First-principles data

* iodine(III) chloride in P-1, 1 GPa: HSE06+D3 volume 29.6 Å³ per atom [experimental value: ICl3 (P-1) at ambient pressure: volume = 29.24 Å³/atom (123 K, diffraction)]